Simulation summary

| compound | space group | case | method | remark | result | expt. |
|---|---|---|---|---|---|---|
| Sr<sub>2</sub>HfTiO<sub>6</sub> | No. 38 | - | r²SCAN | - | average volume per atom 13 Å3/atom | - |
| zinc-blende GaN | No. 216 | - | GGA-PBE | doubtful: it includes the strain energy of another functional's geometry | enthalpy of formation -0.4 eV atom⁻¹ | GaN (P63mc): formation enthalpy -160 kJ/mol, or -0.81 eV/atom (298 K, thermochemical tables) |
| RuCoAl<sub>2</sub> | No. 123 | - | SevenNet-0 (machine-learned potential) | - | average volume per atom 13 Å3/atom | - |
| 4H-ZnS | - | +3.6% biaxial strain in the (0001) plane, other dimensions held | Stillinger-Weber (force field) | - | elastic strain energy 24.84 meV per atom; average of the two in-plane principal stresses (tension taken as positive) 5.580 GPa | - |